Within PBE, Ca3PBi (P-6m2, hexagonal) is found to have a mass density of 3.252 g/cm^3, an average nearest-neighbor distance of 2.903 angstrom, a lattice parameter a of 4.853 angstrom, a lattice parameter c of 9.018 angstrom and an average distance from the Ca site to its first coordination shell of 2.810 angstrom.

AlVO3 (Pnma, orthorhombic) was studied in PBEsol, where its mass density equals 4.744 g/cm^3, its average nearest-neighbor distance equals 1.902 angstrom, its lattice parameter a equals 5.154 angstrom, its unit cell dimension b equals 6.900 angstrom, its lattice parameter c equals 4.957 angstrom and its min. NN distance for V equals 1.957 angstrom.

ordered Mg0.375Zn0.625S (Pm, monoclinic) was studied in PBE, where its mass density equals 3.057 g/cm^3, its average nearest-neighbor distance equals 2.365 angstrom, its lattice parameter a equals 6.698 angstrom, its unit cell dimension b equals 7.883 angstrom, its lattice parameter c equals 6.750 angstrom and its angle β between the conventional lattice vectors a and c equals 90.22 degrees.

Within PBEsol, Zn4TeSe2S (P-42m) is found to have a mass density of 5.251 g/cm^3, an average nearest-neighbor distance of 2.412 angstrom, a lattice parameter a of 5.677 angstrom, a lattice parameter c of 5.683 angstrom and a mean Zn-site bond distance (CN = 4) of 2.461 angstrom.

Ti3W3Al2C4 (P-3m1) was studied in PBEsol, where its mass density equals 9.113 g/cm^3, its average nearest-neighbor distance equals 2.215 angstrom, its lattice parameter a equals 3.002 angstrom, its lattice parameter c equals 18.61 angstrom and its average distance from the W site to its first coordination shell equals 2.141 angstrom.

ReWS4 (P-6m2, hexagonal) was studied in rev-vdW-DF2, where its mass density equals 7.732 g/cm^3, its average nearest-neighbor distance equals 2.411 angstrom, its lattice parameter a equals 3.182 angstrom, its lattice parameter c equals 12.21 angstrom and its mean W-site bond distance (CN = 6) equals 2.420 angstrom.

Within PBEsol, InSrRbP2 (P-4m2, tetragonal) is found to have a mass density of 3.241 g/cm^3, an average nearest-neighbor distance of 2.939 angstrom, a lattice parameter a of 4.802 angstrom, a lattice parameter c of 7.772 angstrom and a mean Sr-site bond distance (CN = 4) of 2.826 angstrom.

Experiment gives SrZrO3 (orthorhombic-I perovskite, Pnma) a density of 5.46 g/cm³ (298 K, theoretical density). Within PBE, SrZrO3 (Amm2) is found to have a mass density of 5.191 g/cm^3, an average nearest-neighbor distance of 2.172 angstrom, a lattice parameter a of 4.158 angstrom, a unit cell dimension b of 5.881 angstrom, a lattice parameter c of 5.936 angstrom and a mean Zr-site bond distance (CN = 6) of 2.089 angstrom.

Within PBEsol, SbNiO3 (R3c, rhombohedral) (remark: not the ground state) is found to have a mass density of 6.617 g/cm^3, an average nearest-neighbor distance of 2.043 angstrom, a lattice parameter a of 5.289 angstrom, a lattice parameter c of 14.20 angstrom and a mean Sb-site bond distance (CN = 6) of 2.128 angstrom.

InLiO (C2/m) was studied in PBEsol, where its mass density equals 4.699 g/cm^3, its average nearest-neighbor distance equals 1.972 angstrom, its lattice parameter a equals 6.353 angstrom, its unit cell dimension b equals 7.509 angstrom, its lattice parameter c equals 8.422 angstrom and its angle β between the conventional lattice vectors a and c equals 104.2 degrees.

In the lab, CdS (P63mc) shows a density of 4.82 g/cm³ (300 K) and a = 4.139, c = 6.719 Å (X-ray diffraction). Within PBEsol, wurtzite CdS (P63mc) is found to have a mass density of 4.832 g/cm^3, an average nearest-neighbor distance of 2.525 angstrom, a lattice parameter a of 4.130 angstrom, a lattice parameter c of 6.721 angstrom and a min. NN distance for Cd of 2.525 angstrom.

Within r2SCAN, Ga2InSc3N6 (C2/c, monoclinic) is found to have a mass density of 5.938 g/cm^3, an average nearest-neighbor distance of 2.178 angstrom, a lattice parameter a of 10.44 angstrom, a unit cell dimension b of 9.386 angstrom, a lattice parameter c of 5.481 angstrom and an angle β between the conventional lattice vectors a and c of 99.86 degrees.